Benchmark for BaMg2Sb2 (P-3m1)

Volume. Calculations give 33.19 Å³/atom with SevenNet-0 (machine-learned potential), 31.72 Å³/atom with the RPA on the volume (on r2SCAN's orbitals), 32.97 Å³/atom with PBE, 31.59 Å³/atom with PET-OMAD-S (machine-learned potential), 32.57 Å³/atom with r2SCAN+U, 30.63 Å³/atom with LDA, 32.2 Å³/atom with PBE+D3, 32.4 Å³/atom with HSE06, 32.69 Å³/atom with MACE-MPA-0 (machine-learned potential), 30.12 Å³/atom with PET-OMAD-S+D3(BJ) (machine-learned potential), 32.35 Å³/atom with SCAN, 31.64 Å³/atom with PBEsol, 34.16 Å³/atom with RPBE and 32.57 Å³/atom with r²SCAN. In the lab it is 31.92 Å³/atom (diffraction).

Density. Calculations give 4.39 g/cm³ with r2SCANh, 4.38 g/cm³ with r²SCAN, 4.41 g/cm³ with SCAN, 4.507 g/cm³ with PBEsol, 4.43 g/cm³ with rev-vdW-DF2, 4.38 g/cm³ with r2SCAN+U, 4.316 g/cm³ with PBE, 4.44 g/cm³ with r2SCAN+rVV10, 4.51 g/cm³ with HSEsol and 4.4 g/cm³ with HSE06. Experiment gives 4.47 g/cm³ (Al2CaSi2 type, X-ray density).

Lattice constant a. Calculations give 4.789 Å with r²SCAN, 4.762 Å with PBEsol and 4.819 Å with PBE. In the lab it is 4.77 Å (diffraction) and 4.768 Å (polycrystal, powder X-ray diffraction).

Lattice constant c. Calculations give 8.192 Å with r²SCAN, 8.213 Å with PBE and 8.058 Å with PBEsol. Experiment gives 8.1 Å (diffraction) and 8.129 Å (polycrystal, powder X-ray diffraction).